Q: What does DFT-r2SCAN give for CdAlGaS4 [C2, No. 5]?
A: The energy of mixing ΔE_mix (reference states: CdGa2S4 and CdAl2S4, both in space group I-4) is 0.996 meV atom⁻¹.

Task: estimate the PBEsol0 result for a neutral Te vacancy defect (next to 1 Cd and 3 Mn) in CdMnTe2 [Cm, No. 8] (32-atom host supercell).
Answer: calculated maximum gap around the Fermi energy 2.345 eV, calculated HOMO-LUMO energy gap ΔE_HL 2.345 eV, net magnetic moment of the simulation cell (spin only) 0.000 μB and largest atomic spin magnetic moment 4.501 μB
Measurements on undoped CdMnTe2 (alloy, F-43m) find a band gap of 2.2 eV (293 K, optical absorption edge).

Task: estimate the DFT-PBEsol result for CoRh2CuAl8 [Cmmm].
Answer: mean atomic volume 16.1 Å3/atom

Q: What does DFT-HSE06 give for Hf2ZrS3Se3 [P3m1, No. 156]?
A: The calculated maximum gap around the Fermi energy is 0.788 eV and the calculated HOMO-LUMO energy gap ΔE_HL is 0.788 eV.